Computed values

crystal & space group & system & functional & remark & volume [Å³/atom] & observed \\
\hline
PtNiCo2Hf4 & Pm & - & r²SCAN & - & 16.4 & - \\
In2BSbAs2 & Imm2 & under uniaxial strain of -1% in the [100] direction & GGA-PBEsol & - & 24.5 & - \\
NbTi3C2N2 & R-3m & at 12 GPa & SOGGA & - & 9.5 & - \\
SnTi2N & P6_3/mmc & (0001)-plane biaxial strain: -1% & GGA-PBEsol & - & 14.0 & - \\
VW4B6 & Cmmm & - & r²SCAN & - & 9.7 & - \\
C10H6B2F4N4 & C2/m & - & r2SCAN+rVV10 & - & 10.1 & volume = 11.02 Å³/atom (295 K, diffraction) \\
NaAs3O4I2 & Amm2 & - & HSE06 & - & 17.9 & - \\
SnHg2Zn2Se5 & R3m & - & r2SCAN+rVV10 & - & 27.4 & - \\
Al4Ni3Ag & P-4m2 & - & EAM (force field) & - & 14.9 & - \\
Zn2Ca3As4 & C2/m & - & PET-OMat-S (machine-learned potential) & - & 22.7 & - \\
Al3RhMg2 & R-3m & at 20 GPa & PET-MAD-S 1.6 (machine-learned potential) & - & 14.1 & - \\
CrGa2TeO8 & Cmmm & - & GGA-PBEsol & doubtful: the cell isn't fully relaxed & 10.3 & - \\
Sn3Pb4S7 & Imm2 & under uniaxial strain of -4.5% in the [100] direction & PET-OMat-S (machine-learned potential) & - & 25.7 & - \\
SiGe4C3 & I-42m & (100)-plane biaxial strain: +3% & r²SCAN & - & 14.6 & - \\
CrNb5C3N3 & P3m1 & - & GGA-PBEsol & - & 10.5 & - \\
BaPdO3 & P63/mmc & - & SCAN & - & 14.7 & - \\
Ge2SiN4 & I-42d & under uniaxial strain of +1% in the [001] direction & r²SCAN & - & 10.7 & - \\
C6H5BrN2 & P-1 & - & r2SCAN+D3(BJ) & - & 12.1 & - \\
MgSbTe2Br & C2/m & - & r²SCAN & - & 32.2 & - \\
CuBa2O2ClBr & I4mm & - & AM05 & - & 20.9 & - \\
InNiAu2 & I4/mmm & - & SevenNet-l3i5 (machine-learned potential) & - & 17.3 & - \\
chalcopyrite-type CuPN2 & - & - & MS0 & - & 9.5 & - \\
arsenopyrite-type rhodium diantimonide & - & under uniaxial strain of -1.2% in the [100] direction & N12 & - & 21.1 & unstrained RhSb2 (P21/c): volume = 21.58 Å³/atom (diffraction) \\
Ni4W3NbGe4 & Pm & (001)-plane biaxial strain: -0.75% & r²SCAN & - & 13.5 & - \\